Calculated properties

Compound & Space group & Case & Functional & Remark & Result & observed \\
\hline
cadmium tin phosphide (CdSnP2) & P3m1, #156 & (11-20) face, 6.2 Å thin film & PBEsol & - & CBM depth below vacuum 5.15 eV & CdSnP2 (chalcopyrite, I-42d): electron affinity 4.41 eV \\
SeTa2 & P4/nmm, #129 & hafnium at the tantalum position (Hf_{Ta}) (8-fold site), substitution level 1/16 & r2SCAN+D3(BJ) & - & density of states within about 0.4 eV of the Fermi energy 0.452 states/eV per atom & - \\
Al4CuTi & I4/mmm, #139 & nickel at the copper position (Ni_{Cu}), substitution level 1/4 & PBEsol & - & a-axis length 6.326 Å; unit-cell edge length c 5.444 Å; mean distance between the dopant and its 10 nearest neighbours 2.612 Å; change in average atomic volume -0.631 % & - \\
Co2Fe3NiSn6 & Cmmm, #65 & - & PBE & - & formation enthalpy -0.06 eV per atom & - \\
C3Ge5 & P-43m, #215 & - & PET-OMat-S (machine-learned potential) & - & volume per atom 14.7 Å^3/atom & - \\
zirconium titanate (ZrTiO4) & P21, #4 & (100) face, 4.8 Å thin film & PBE & - & calculated band gap Eg 2.84 eV & bulk ZrTiO4 (alloy, Pbcn): band gap 3.65 eV (diffuse reflectance at room temperature) \\
CdZnO2 & Pmn21 & (010) surface, 6.1 Å film & PET-OMat-S (machine-learned potential) & - & surface energy σ 1.87 J/m2 & - \\
shandite-type Co3S2Sn2 & - & neutral sulfur-on-cobalt antisite (S_{Co}), calculated in a cell of 28 atoms & PBEsol & - & maximum displacement of a host atom from its unrelaxed position 0.553 Å & - \\
AlGaIn6P8 & Pm, #6 & - & PBEsol & - & formation enthalpy -0.25 eV per atom & - \\
C40 tantalum disilicide & P6422, #181 & - & PBE & doubtful: it includes the strain energy of another functional's geometry & formation enthalpy -0.45 eV per atom & formation enthalpy -119 kJ/mol, or -0.411 eV/atom (298 K) \\
AlZr & P-6m2, #187 & vanadium at the zirconium position, substitution level 1/18 & r2SCAN & - & a-axis length 3.050 Å; unit-cell edge length c 4.871 Å; mean distance between the dopant and its 12 nearest neighbours 2.938 Å; change in average atomic volume -1.443 % & - \\
C2HfTi & R-3m, #166 & (11-20) face, 8.0 Å thin film & PBE & - & density of states within about 0.2 eV of the Fermi energy 0.399 states/eV per atom & - \\
Ga2InSb3 & Cm, #8 & (010) face, 20.2 Å thin film & PBE & - & surface energy σ 0.42 J/m2 & - \\
silver indium selenide (AgInSe2) & P4/nmm, #129 & (100) face, 5.9 Å thin film & r2SCAN & - & surface energy σ 0.58 J/m2 & - \\
S3SeW2 & P3m1, #156 & vanadium at the tungsten position (next to 6 S), biaxial ε∥ = +1% on (0001), doping level 1/8 & PBE+D3(BJ) & - & calculated largest spacing between adjacent energy levels near the Fermi level 0.635 eV; calculated energy of the lowest unoccupied state relative to the highest occupied state 0.000 eV & - \\
CoAl7 & P-6m2 & neutral Al vacancy (site 1 of 4), 32-atom cell & PBEsol & - & average outward displacement of the defect's nearest neighbors -0.132 Å; maximum displacement of a host atom from its unrelaxed position 0.175 Å & - \\
TiP-type HfP & P63/mmc & Se substituting for P (site 2 of 2), 1 in 16 & PBEsol & - & density of states within about 0.4 eV of the Fermi energy 0.297 states/eV per atom & - \\
Li5Al4 & C2/m & Ge substituting for Al (next to 3 Al and 11 Li), 1 in 32 & r2SCAN & - & density of states within about 0.4 eV of the Fermi energy 0.141 states/eV per atom & - \\
Ti4Mo4C5 & Cm & neutral C vacancy (site 1 of 4), 26-atom cell & vdW-DF2 & - & density of states within about 0.4 eV of the Fermi energy 0.648 states/eV per atom & - \\
As6Cs7In2K5 & Pm, #6 & - & PBE & - & electron effective mass m* 0.19 m_e & - \\
rhodium silicide (RhSi) & P21/c, #14 & (010) face, 9.2 Å thin film & LDA & - & density of states within about 0.2 eV of the Fermi energy 0.314 states/eV per atom & - \\
niobium(V) oxide (Nb2O5) & - & neutral oxygen-site vacancy (V_{O}) (site 1 of 5) in a sheet, calculated in a cell of 28 atoms & HSE06 & - & calculated largest spacing between adjacent energy levels near the Fermi level 2.836 eV; calculated energy of the lowest unoccupied state relative to the highest occupied state 1.088 eV & - \\
Fe2GeSi & P21, #4 & - & MACE-MPA-0 (machine-learned potential) & - & formation enthalpy -0.28 eV per atom & - \\
Cd2MgSe3 & P21, #4 & antimony at the magnesium position (Sb_{Mg}), substitution level 1/4 & r2SCAN & - & total spin moment ms of the cell 1 μB; highest spin moment of any atom 0.298 μB & - \\
BrClCu2 & P-4m2, #115 & - & GFN1-xTB (tight binding) & - & bulk modulus B 55 GPa & - \\
cadmium iodide (CdI2) & R-3m, #166 & - & CHGNet 0.3.0+D3(BJ) (machine-learned potential) & - & volume per atom 35.8 Å^3/atom & CdI2 (P3m1): volume 35.45 Å³/atom (diffraction) \\
pseudobrookite magnesium dititanate & - & (001) face, 5.0 Å thin film & PBEsol & - & calculated smallest direct gap 3.098 eV & bulk MgTi2O5 (pseudobrookite, Cmcm): band gap 3.4 eV \\
BiI2LaO2 & P4mm, #99 & - & SevenNet-0+D3(BJ) (machine-learned potential) & - & bulk modulus B 32 GPa & - \\
MgO3Sn2 & P21/m, #11 & (010) face, 6.0 Å thin film & PBEsol & - & CBM depth below vacuum 3.12 eV & - \\
CGeSi2 & R3m, #160 & (11-20) face, 6.9 Å thin film & r2SCAN & - & work function 4.62 eV & - \\
Ge2Si2TiV & F222, #22 & (110) face, 8.4 Å thin film & PBEsol & - & density of states within about 0.2 eV of the Fermi energy 0.792 states/eV per atom & - \\
GaInNSb & P3m1, #156 & (11-20) face, 5.8 Å thin film & PBEsol & - & work function 4.67 eV & - \\